We ran DFT (LDA) on a (100)-oriented film of NbAsP (approximately 8 Å thick, indexed in the unit cell of the ordered structure) and found that its density of states N(E) averaged over approximately EF ± 0.2 eV is 0.415 states/eV per atom. We ran DFT-PBEsol on a sheet of alpha-GeSe (Pnma) (2 layers) and found that its CBM depth below vacuum is 3.6 eV. Experimentally, GeSe (Pnma) has an electron affinity of 4.27 eV (ionisation energy less the band gap). We ran PW91 on a neutral P vacancy in Ga2AlPAs2 (Imm2) (30-atom cell) (remark: doubtful) and found that its total magnetic moment per cell is 0.326 Bohr magnetons and its largest single-site spin moment (m_max) is 0.031 Bohr magnetons. We ran HSE06@PBE on orthorhombic MgGeN₂ and found that its calculated smallest direct gap is 4.074 eV. In experiments on MgGeN2 (Pna21), the band gap is 4.28 eV (film, optical transmittance). We ran DFT-PBEsol on TaW (P2/m) and found that its density of states N(E) averaged over approximately EF ± 0.2 eV is 0.737 states/eV per atom. We ran DFT-PBEsol on a (101)-oriented surface of CoNiSi₄ (P4/mmm) (t_film = 6.2 Å) and found that its surface energy per unit area is 1.5 J/m^2. We ran r²SCAN+D3(BJ) on a neutral H interstitial (Hᵢ) in K₆Si₂O₇ (P2₁/c) (supercell size: 30 atoms, reference: pure elements) (remark: doubtful: it includes the strain energy of another functional's geometry) and found that its formation energy is 2.2 eV. We ran DFT-PBEsol on a (110)-oriented surface of CaF2-type CoSi₂ (t_film = 5.6 Å) and found that its mean NN distance is 2.276 Å, its separation of the film's two opposite outermost atomic planes is 3.763 Å and its shortest interatomic distance is 2.263 Å.